## zinc orthosilicate-III
r²SCAN results
atomic volume: 12 Å³ per atom
experiment: Zn2SiO4 (R-3): volume = 12.46 Å³/atom (diffraction)

## ordered Ga1.5Al0.5O3 (P-1, No. 2), As interstitial defect (As_i)
the study of a defect (r2SCAN, against HSE06's band edges) results
mid-gap defect formation energy in the most favourable chemical-potential limit: 4.86 eV
interstitial formation energy at mid-gap (elemental reference): 4.86 eV

## Cs2MnF4 (I4/mmm), start: HSE06
G0W0@HSE06 results
E_g (G0W0/HSE06): 7.37 eV
minimum spin-conserving direct band gap (HSE06+G0W0): 7.45 eV
energy separation between spin-up and spin-down conduction band minima from one-shot GW on HSE06: 0.00 eV
valence band edge spin splitting (HSE06+G0W0): 0.00 eV

## rocksalt cadmium monosulfide
r²SCAN results
density ρ: 5.92 g/cm³
formation energy ΔE_cp relative to the most competing phases: 80 meV per atom
cohesive energy E_c: 2.74 eV per atom
experiment: CdS (P63mc): cohesive energy = 2.85 eV per atom (Born-Haber cycle); CdS (wurtzite, zincblende): density = 4.82 g/cm³ (300 K)